Calculations on the (010) surface of TiMoSi2 (space group P21/m) (4.0 Å film) with DFT (LDA) yield a nearest-neighbor distance averaged over all atoms of 2.503 Å, a film thickness t from the outermost nuclear positions of 2.904 Å and a minimum nearest-neighbour distance of 2.482 Å.
With DFT-r2SCAN, we obtain for IrNiGaBi(100) (space group Pmn21) (3.9 Å thin film) a density of electronic states g(E) within roughly 0.2 eV on either side of the Fermi level of 0.544 states/eV per atom.
With PET-OMAD-S+D3(BJ) (machine-learned potential), we obtain for a 2D form of MoSTe (space group R3m) (1-layer) a cleavage energy of 1.08 J/m2.
Calculations on a 2D form of r-BN (space group R3m) (4 ML) with r²SCAN+rVV10 yield a directionally averaged hole effective mass (harmonic mean) of 1.148 m₀.
Calculations on Ag5CuSn6 (space group R-3) with DFT-PBEsol yield a calculated VBM–CBM gap of 0.00 eV.
Calculations on a substitutional Hf impurity at the Nb site (Hf_Nb) (site 1 of 2) in ordered Ta0.5Nb0.5Si2 (space group P2) (1 out of 6) with DFT-PBE (remark: doubtful: it includes the strain energy of another functional's geometry) yield a ΔE_sub of 0.14 eV.
With HSE06@PBE, we obtain for θ-Al2O3(100) (11.5 Å thin film) a calculated minimum direct energy gap of 6.288 eV. Experiment gives bulk Al2O3 (R-3c) a band gap of 9.0 eV.
Calculations on a (10-10) film of MgO (about 12 Å thick, with Ni for the outermost Mg) with WC yield a density of electronic states g(E) within roughly 0.2 eV on either side of the Fermi level of 0.335 states/eV per atom.
Calculations on ordered Mg0.25Zn0.75O (space group R3m) with DFT-PBE (remark: doubtful: it includes the strain energy of another functional's geometry) yield a formation enthalpy of -1.72 eV atom⁻¹.
With HSE06@PBE, we obtain for SnO2 (space group P3121) a calculated VBM–CBM gap of 3.38 eV. In the lab, SnO2 (phase not stated) shows a band gap of 3.5 eV (approximate value, undoped n-type).
Calculations on rock-salt BaSe(001) (13.3 Å thin film) with PBE+D3 yield an electron affinity χ of 2.26 eV. Measurements on BaSe (cubic, Fm-3m) find an electron affinity of 0.95 eV (298 K).
With DFT-r2SCAN, we obtain for NiIr3 (space group Pm-3m) (remark: doubtful) a mean atomic volume of 13.6 Å3/atom.